DFT results

When Ce3HfO8 (P4/mmm) is calculated with HSE06 hybrid DFT, the calculated lowest direct band-gap energy E_dir is 3.468 eV.
We ran DFT (PBE) on CsCl-type RuTi and found that its ΔH_f is -0.75 eV/atom. As measured, it has a formation enthalpy of -154 kJ/mol (calorimetry).
We ran r2SCAN meta-GGA on rhombohedral SnPbSSe (R3m, no. 160) (remark: doubtful: it includes the strain energy of another functional's geometry) and found that its ΔH_f is -0.53 eV/atom.
When rhombohedral NbTaNa2O6 (R3, no. 146) (ε_biax = +2% in the (0001) plane) is calculated with r2SCAN meta-GGA, the cell parameter a is 5.591 angstrom, the c-axis lattice parameter is 13.51 angstrom, the mass density is 5.663 g cm⁻³, the avg. NN distance r_NN is 2.031 angstrom and the strain along the (0001) plane normal is -1.344 %.
When trigonal Be3Cd3SSe5 (P3m1, no. 156) (ε_biax = -4.5% in the (0001) plane) is calculated with DFT (PBE), the strain along the (0001) plane normal is 2.360 %.
We ran WC on monoclinic Ni3PdSi4 (Pm, no. 6) (+2.4% strain along [001], no Poisson relaxation) and found that its DOS near E_F (about ±0.2 eV) is 0.288 states/eV per atom.
When 2H delafossite copper indium oxide is calculated with GW (G0W0 from PBE), the calculated band gap E_g is 1.51 eV.
When trigonal K3Sb2Cl9 (P321, no. 150) (ε_biax = +1.5% in the (0001) plane) is calculated with DFT (PBEsol), the reciprocal of the direction-averaged inverse hole effective mass is 0.769 m₀, the E_strain is 0.263 meV atom⁻¹ and the ⟨σ_∥⟩ (tension positive) is 0.160 GPa.
When tetragonal CuInO (P4322, no. 95) is calculated with DFT (PBEsol) (remark: without LO-TO splitting), the highest Γ-point phonon frequency is 590 cm^-1.
We ran SevenNet-l3i5 (machine-learned potential) on monoclinic In7P4As2Sb (Cm, no. 8) and found that its lowest Γ-point phonon frequency excluding acoustic modes (imaginary reported as negative) is 40.88 cm^-1.
When ZrRuSi (P-62m) (+2% biaxial strain in the (11-20) plane) is calculated with r2SCAN meta-GGA, the DOS near E_F (about ±0.2 eV) is 0.422 states/eV per atom, the E_strain is 13.73 meV atom⁻¹ and the ⟨σ_∥⟩ (tension positive) is 6.755 GPa.
When In2GaSb2Bi (Imm2) (-4.5% uniaxial strain along [001]) is calculated with PET-OMat-S (machine-learned potential), the E_strain is 7.134 meV atom⁻¹ and the uniaxial stress σ (positive in tension) is -1.388 GPa.
When cubic TiHfSnPbO6 (F-43m, no. 216) is calculated with DFT (PBEsol), the calculated lowest direct band-gap energy E_dir is 2.021 eV.
We ran r2SCAN meta-GGA on cubic AlRu2Nb (Fm-3m, no. 225) and found that its DOS near E_F (about ±0.2 eV) is 0.041 states/eV per atom.
We ran revPBE on cubic HgAg3 (Pm-3m, no. 221) and found that its K_0 is 88 GPa.
When a two-dimensional crystal of ZrSe2 (zirconium(IV) selenide) is calculated with DFT (PBE), the in-plane ⟨Y_2D⟩ is 61.65 N/m.
We ran DFT (PBE) on CoAgNi2 (P6/mmm) (on the lattice of CoAgCu2) and found that its DOS near E_F (about ±0.4 eV) is 1.659 states/eV per atom, its spin polarization near the Fermi level is -52.71 % and its maximum local spin moment is 1.885 Bohr magnetons.
When rhombohedral NaAsSe2 (R-3m, no. 166) is calculated with DFT (PBEsol), the K_0 is 45 GPa.
We ran DFT (PBEsol) on Hf5CN4 (R-3m) (+1% biaxial strain in the (0001) plane) and found that its volume is 11.7 Å^3/atom.
When tetragonal SnSi4C3Ge2 (I-4m2, no. 119) is calculated with DFT (PBE), the ΔH_f is 0.42 eV/atom.
When Zn4GeSiO8 (P3m1) is calculated with DFT (PBEsol), the reciprocal of the direction-averaged inverse hole effective mass is 1.323 m₀.
When MgCo3O4 (P2/m) is calculated with DFT (PBEsol), the DOS near E_F (about ±0.4 eV) is 0.722 states/eV per atom and the maximum local spin moment is 2.353 Bohr magnetons.
We ran DFT (PBEsol) on Ni2In-type dicobalt germanide (at a pressure of 4.5 GPa) and found that its volume is 10.8 Å^3/atom.
When MoB (I41/amd) (+2% biaxial strain in the (100) plane) is calculated with r2SCAN meta-GGA, the volume is 10.6 Å^3/atom. In experiments on unstrained MoB (I41/amd), the volume is 10.23 Å³/atom (diffraction).
When MnFeCo2Ni4 (Pmm2) (+1.5% biaxial strain in the (001) plane) is calculated with MEAM (force field), the volume is 11.4 Å^3/atom.
We ran DFT-LDA on sillimanite (Al2SiO5) (remark: doubtful: it includes the strain energy of another functional's geometry) and found that its ΔH_f is -3.25 eV/atom. In the lab, it shows a formation enthalpy of -2587.8 kJ/mol (sillimanite, 298 K).
We ran DFT (PBE) on monoclinic NbTa2TiC4 (P2/m, no. 10) (+1.6% strain along [010], no Poisson relaxation) and found that its DOS near E_F (about ±0.2 eV) is 0.336 states/eV per atom, its E_strain is 4.966 meV atom⁻¹ and its uniaxial stress σ (positive in tension) is 8.819 GPa.
When rhombohedral Zn2KBO3Cl2 (R32, no. 155) (ε_biax = -1.6% in the (0001) plane) is calculated with HSE06@PBE, the calculated band gap E_g is 5.65 eV. As measured, unstrained Zn2KBO3Cl2 (R32) has an optical gap of 6.39 eV (UV absorption).
When hexagonal cupric selenide (at a pressure of 2.5 GPa) is calculated with optB88-vdW, the DOS near E_F (about ±0.4 eV) is 0.379 states/eV per atom.
We ran SevenNet-0 (machine-learned potential) on cubic CoZrP (F-43m, no. 216) and found that its ΔH_f is -0.88 eV/atom.
When tetragonal Hg8PdV3 (P4/mmm, no. 123) (in the V3PdZn8 lattice) is calculated with optB86b-vdW (remark: doubtful: the average over energy may be far from the value at the Fermi level itself, and can even change the other way), the DOS near E_F (about ±0.4 eV) is 0.719 states/eV per atom.
When Mg2PCl (P3m1) is calculated with SCAN, the ΔH_f is -1.26 eV/atom.